* cubic cesium silver bismuth chloride: SevenNet-0 (machine-learned potential) V/N 32.9 A^3/atom [observed: volume = 31.43 Å³/atom (293 K, diffraction)]
* orthorhombic Hf3Co2Ni2Si5 [Pmm2]: DFT-PBEsol V/N 15.0 A^3/atom
* Ga2AlPSe3 [Cm]: DFT-r2SCAN V/N 23.5 A^3/atom
* Ba5Sb2OTe [P4/mmm]: MACE-MPA-0 (machine-learned potential) V/N 39.4 A^3/atom
* triclinic C16H12N8Se2 [P-1], pressurized to 3 GPa: rVV10 V/N 9.3 A^3/atom
* monoclinic Mo5Cr [C2/m], uniaxially strained by +0.5% along [010]: MACE-MPA-0 (machine-learned potential) V/N 15.1 A^3/atom
* tetragonal YFe2Al2 [I4/mmm], spin-polarized, FM: DFT-PBEsol V/N 15.9 A^3/atom
* C7H10O5 [P1], at 2 GPa: MACE-MPA-0+D3(BJ) (machine-learned potential) (remark: doubtful: it relaxed to a cell whose proportions differ from the given one's by over 8%) V/N 8.5 A^3/atom [observed: C7H10O5 (P1) at ambient pressure: volume = 8.71 Å³/atom (100 K, diffraction)]
* triclinic Ti2PdS6 [P-1]: SevenNet-0+D3(BJ) (machine-learned potential) V/N 17.9 A^3/atom
* hexagonal Hf4MgN2Se [P-6m2]: MS0 V/N 16.0 A^3/atom
* TlF [Pbcm]: rev-vdW-DF2 V/N 21.6 A^3/atom [observed: volume = 21.68 Å³/atom (diffraction)]
* EuHg [Pm-3m], started as Pnma: DFT-r2SCAN V/N 28.6 A^3/atom [observed: volume = 29.21 Å³/atom (diffraction)]
* CoMn2TiO6 [R3]: DFT-r2SCAN V/N 10.1 A^3/atom
* tetragonal Ag2CuGeSe4 [I-4]: DFT-PBEsol V/N 23.4 A^3/atom
* monoclinic TaCr2MnO8 [Cm]: SevenNet-l3i5 (machine-learned potential) V/N 12.4 A^3/atom
* RhCu3Al3 [R3m]: DFT-PBEsol V/N 13.4 A^3/atom